ZnMgO₂ (P4/mmm, no. 123) was studied in vdW-DF-C09, where its heat of formation equals -2.29 eV/atom.

Within MACE-MPA-0 (machine-learned potential), Si5C3Ge2 (I-4m2) (remark: doubtful: it relaxed to a cell whose proportions differ from the given one's by over 8%) is found to have a VRH shear modulus G of 55.93 GPa, a Hill Young's modulus E_H of 147.0 GPa, a c11 of 207.2 GPa, a c12 of 72.12 GPa, a c13 of 105.7 GPa and a c33 of 210.2 GPa.

an YKF₄(112̄0) slab (R3̄m, no. 166) (slab thickness = 7.9 Å) was studied in HSE06@PBE, where its calculated VBM–CBM gap equals 8.50 eV.

In the lab, the (100) surface of Ga2O3 (C2/m) shows an electron affinity of 4 eV (single crystal, (100) face, photoemission spectroscopy). The (100) surface of beta-Ga2O3 (C2/m) (6.1 Å film) was studied in PBE0@PBE, where its E_vac − E_CBM equals 4.34 eV.

When SiO2 (amorphous) is measured, the ionisation energy is 9.4 eV. Within HSE06@PBE, an α-quartz SiO₂(0001) slab (slab thickness = 5.5 Å) is found to have a VBM depth below vacuum of 9.67 eV.

Ga₄InP₅ (Cm, no. 8) was studied in r2SCAN meta-GGA, where its m_h* (harmonic average over directions) equals 0.249 m_0.

BeGeAsP (Pm, no. 6) was studied in GGA-PBE, where its avg. distance from As to its 4 NNs equals 2.365 Å and its avg. distance from P to its 4 NNs equals 2.297 Å.

A 2D slab of GeSb₂SeTe₃ (R3m, no. 160) (2 monolayers) was studied in rev-vdW-DF2 (remark: doubtful), where its work function φ equals 5.37 eV.